Q: What does HISS give for HfZrAsP in P-6m2, No. 187?
A: The calculated bandgap is 0.0 eV.

Experimentally, Na2MgC2O6 (R-3) has a = 4.942, c = 16.406 Å (single crystal, single-crystal X-ray diffraction) and a density of 2.734 g/cm³ (hexagonal, single crystal).
Task: estimate the r²SCAN result for eitelite Na2MgC2O6.
Answer: lattice constant a 4.925 angstrom, c-axis length 16.18 angstrom, volumetric mass density 2.790 g/cm³ and mean nearest-neighbor separation 1.549 angstrom

Task: estimate the HSE06+D3(BJ) result for C6H2F4O2 in P21/c (remark: doubtful).
Answer: hole effective mass mh* harmonically averaged over directions 3.314 m₀

Task: estimate the SOGGA result for TiAu2 in I4/mmm, No. 139 (+0.75% (110) biaxial strain).
Answer: density of states within about 0.2 eV of the Fermi energy 0.615 states/eV per atom, Fermi-surface average of vF 2.079 10⁵ m/s, degree of spin polarisation around EF 28.71 %, highest spin magnetic moment among all atomic sites 0.228 Bohr magnetons, energy relative to the unstrained structure 2.086 meV atom⁻¹ and ⟨σ∥⟩ (tension positive) 2.877 GPa

Task: estimate the rSCAN result for PdNi7Si8 in Cm (+2% biaxial strain in the (010) plane).
Answer: density of states within about 0.4 eV of the Fermi energy 0.294 states/eV per atom

Q: What does rMGGAC give for SbVO4 in Cmc2_1, No. 36?
A: The calculated minimum vertical band gap is 2.131 eV.

Q: What does PET-MAD-S 1.6 (machine-learned potential) give for Sn4GeSiC2 in Pm, No. 6 (at a pressure of 8 GPa)?
A: The cell volume per atom is 20 Å³ per atom.

Q: What does GGA-PBEsol give for CsClF6 in R-3, No. 148 (remark: doubtful)?
A: The average electron effective mass is 2.91 m₀.

Task: estimate the rev-vdW-DF2 result for CuSnS3 in R-3, No. 148.
Answer: calculated bandgap 0.0 eV

Task: estimate the PET-OMAD-S (machine-learned potential) result for Sn2NbVO8F2 in Cm, No. 8 (remark: without LO-TO splitting).
Answer: highest phonon wavenumber at q = 0 (without LO–TO splitting) 969 cm-1

Q: What does GGA-PBEsol give for Co5Cu4Ge2Sb in P3m1, No. 156?
A: The magnetic moment is 0.3 Bohr magnetons per atom.

Task: estimate the r2SCAN+D3(BJ) result for 1T-TiTe2 in P-3m1, No. 164 (-1% uniaxial deformation along [11-20]).
Answer: density of states within about 0.2 eV of the Fermi energy 0.423 states/eV per atom, Fermi-surface average of vF 4.097 10⁵ m/s, energy relative to the unstrained structure 0.577 meV atom⁻¹ and axial stress under uniaxial loading (tensile positive) -0.718 GPa

Q: What does HSE give for Ti2ZrSe5Te in P3m1, No. 156 (+3% (0001) biaxial strain) (remark: doubtful: the average over energy may be far from the value at the Fermi level itself, and can even change the other way)?
A: The density of states within about 0.2 eV of the Fermi energy is 0.143 states/eV per atom.

Task: estimate the GGA-PBEsol result for Ca4Rh2Au2CN in I4/mmm, No. 139 (in the Sr4Rh2Au2CN lattice).
Answer: stiffness matrix element C33 279.3 GPa, stiffness matrix element C44 15.63 GPa, Poisson's ratio (Voigt–Reuss–Hill average) 0.243, polycrystalline longitudinal sound velocity 3.777 km s⁻¹, polycrystalline transverse sound velocity 2.201 km s⁻¹ and ΘD (elastic) 260.8 K

Task: estimate the r2SCAN+rVV10 result for Cd2NiC10N4O8H14Cl4 in P-1, No. 2.
Answer: magnetic moment 0.0 Bohr magnetons per atom

Q: What does r2SCAN+D3(BJ) give for C4H5N3Se in P-1 (at 4.5 GPa)?
A: The lowest zone-center optical phonon frequency (negative if imaginary) is 57.85 cm-1.